When InGaAlN$_{3}$ (P3m1) (-2% biaxial strain parallel to (11$\bar{2}$0)) is calculated with r2SCAN meta-GGA, the strain normal to the (11-20) plane is 1.396 %.
We ran DFT-LDA on HfPd$_{2}$Cu (P4/mmm) and found that its calculated band gap is 0.00 eV.
When Cu$_{2}$ZnSnS$_{3}$Se (P1) (uniaxial strain ∥ [010]: -1%) is calculated with PET-OMAD-S+D3(BJ) (machine-learned potential), the lowest optical phonon at the zone centre (negative if imaginary) is 63.18 cm⁻¹.
We ran evGW0@r2SCAN on SrLiAs (P$\bar{6}$m2) and found that its calculated smallest direct gap is 1.839 eV.
We ran GGA-PBEsol on HgZn$_{5}$S$_{4}$Te$_{2}$ (Cm) and found that its calculated band gap is 0.51 eV.
When Au3Cu (Pm-3m) (+3.6% shear strain between [110] and [001]) is calculated with HISS (remark: without LO-TO splitting), the highest zone-center phonon is 163 cm⁻¹.
We ran r2SCAN meta-GGA on RbCu$_{2}$VS$_{4}$ (Ama2) and found that its formation energy is -1.01 eV per atom.
When In3AlSe6 (R3) is calculated with GGA-PBEsol, the lowest optical phonon at the zone centre (negative if imaginary) is 50.41 cm⁻¹.
We ran GGA-PBEsol on AgTl$_{2}$GaF$_{6}$ (P$\bar{3}$m1) and found that its calculated smallest direct gap is 3.146 eV.
When Ba$_{2}$F$_{5}$ (Ibam) is calculated with GGA-PBEsol, the density of states within about 0.4 eV of the Fermi level is 0.964 states/eV per atom, the shear modulus (Hill average) is 25.80 GPa, the Young's modulus (Hill average) is 68.03 GPa, the Poisson's ratio (Hill average) is 0.319, the longitudinal speed of sound in a polycrystal is 4.255 km/s and the transverse speed of sound in a polycrystal is 2.196 km/s.
We ran MS2 on LiPdGa$_{2}$ (Fm$\bar{3}$m) and found that its formation energy is -0.57 eV per atom.
We ran PET-MAD-S 1.6 (machine-learned potential) on Sc$_{2}$InGa$_{2}$N$_{5}$ (C2/m) and found that its shear modulus (Hill average) is 119.5 GPa, its Young's modulus (Hill average) is 300.6 GPa, its highest zone-centre vibration of the computed cell is 664.6 cm⁻¹, its Poisson's ratio (Hill average) is 0.257, its longitudinal speed of sound in a polycrystal is 7.580 km/s and its transverse speed of sound in a polycrystal is 4.333 km/s.
When antiperovskite Mn$_{4}$N (Pm$\bar{3}$m) (under 12 GPa) is calculated with mBEEF, the volume is 11.6 Å³ per atom. In experiments on Mn4N (Pm-3m) at ambient pressure, the volume is 11.57 Å³/atom (diffraction).
When AuCu4In (F-43m) is calculated with r2SCAN+SOC, the volume is 14.0 Å³ per atom.
We ran r2SCAN meta-GGA on CsAsN$_{2}$ (Fd$\bar{3}$m) and found that its formation energy is 0.20 eV per atom.
When W$_{2}$Al (I4/mmm) is calculated with r2SCAN+SOC, the volume is 15.5 Å³ per atom.
We ran GGA-PBEsol on Ca$_{2}$La$_{2}$IrRu$_{3}$Sn$_{4}$ (Fmm2) and found that its longitudinal speed of sound in a polycrystal is 3.889 km/s, its transverse speed of sound in a polycrystal is 2.071 km/s and its elastic Debye temperature is 239.9 K.
We ran GGA-PBEsol on MgCd$_{4}$S$_{5}$ (I$\bar{4}$m2) and found that its long-wavelength refractive index (mean over directions) is 2.410.
We ran B3LYP on rhombohedral Ca2CdSO6 (R-3) and found that its calculated band gap is 4.07 eV.
When PbSeS (Ima2) is calculated with PET-MAD-S 1.6 (machine-learned potential), the highest zone-centre vibration of the computed cell is 353.8 cm⁻¹.
When gamma-FeSi$_{2}$ (-1% biaxial strain parallel to (111)) is calculated with MACE-MPA-0 (machine-learned potential), the volume is 13.0 Å³ per atom. When unstrained FeSi2 (P4/mmm) is measured, the volume is 12.47 Å³/atom (diffraction).
When InGa$_{2}$Al$_{3}$As$_{6}$ (P3m1) is calculated with DFT-LDA, the volume is 23.1 Å³ per atom.
We ran HSE06 hybrid DFT on Cu$_{3}$Rh$_{2}$Pt (P3m1) (same cell size and shape as Ru$_{3}$Rh$_{2}$Pt) and found that its density of states within about 0.2 eV of the Fermi level is 0.444 states/eV per atom, its spin polarisation near the Fermi level is -13.50 % and its largest spin moment on one atom is 0.736 μB.
We ran HSE06 hybrid DFT on HfIn$_{2}$Sn (I$\bar{4}$m2) and found that its elastic constant C13 is 54.30 GPa, its elastic constant C33 is 139.2 GPa, its elastic constant C44 is 27.84 GPa, its Poisson's ratio (Hill average) is 0.319, its longitudinal speed of sound in a polycrystal is 3.636 km/s and its transverse speed of sound in a polycrystal is 1.875 km/s.